First-principles data

Formula & Space group & System & Functional & Result & experimental value \\
\hline
Ni$_2$PdIn$_3$ & Cmmm & - & PBEsol & mean atomic volume 17.8 A^3/atom & - \\
GeSiO4 & C2 & at 12 GPa & PBEsol & mean atomic volume 11.7 A^3/atom & - \\
La$_2$FeAlO$_6$ & P4/mmm & - & PBEsol & net magnetic moment μ 0.23 Bohr magnetons per atom & - \\
LiHgMnF$_6$ & C2/c & - & PBE+U & lattice constant a 5.446 Å; b lattice parameter 8.945 Å; unit-cell edge length c 10.12 Å; cell angle beta (conventional cell) 90.90 degrees & - \\
Pt$_8$In$_2$Sb & P4/mmm & - & PET-OMAD-S (machine-learned potential) & second-order elastic constant C$_{44}$ 70.77 GPa; Poisson's ratio from the Hill-averaged bulk and shear moduli 0.366; polycrystalline P-wave velocity 3.963 km/s; polycrystalline shear wave velocity 1.821 km/s; Debye characteristic temperature from elastic data 238.7 K & - \\
NaCuSe & P4/nmm & - & PBEsol & lattice constant a 4.027 Å; unit-cell edge length c 6.813 Å; volumetric mass density 4.976 g/cm³; mean nearest-neighbor separation 2.661 Å & a = 4.1, c = 6.82 Å (diffraction) \\
In3GaSbBi3 & Pmm2 & -1% uniaxial strain along [100] & PBEsol & mean atomic volume 27.8 A^3/atom & - \\
LuYNi$_4$Si$_4$ & C2/m & (001) in-plane biaxial strain of -1.5% & WC & D(E) averaged from about 0.2 eV below to about 0.2 eV above E$_F$ 0.584 states/eV per atom & - \\